First-principles data

| compound | symmetry | theory | result | observed |
|---|---|---|---|---|
| CsCdTlCl6 | P312 | MACE-MPA-0 (machine-learned potential) | lowest optical phonon frequency at Γ (imaginary shown as negative) 26.99 cm^-1 | - |
| Al$_{5}$GaN$_{5}$As | Cm, monoclinic | PET-OMAD-S (machine-learned potential) | lowest optical phonon frequency at Γ (imaginary shown as negative) 108.1 cm^-1 | - |
| TlNi$_{6}$Ta | P4/mmm, tetragonal | HISS | near-Fermi-level density of states (DOS, window half-width ≈ 0.2 eV) 0.118 states/eV per atom | - |
| CdPtF$_{6}$ | R$\bar{3}$, rhombohedral | PBEsol | average volume per atom 13.9 A^3/atom | volume 13.82 Å³/atom (diffraction) |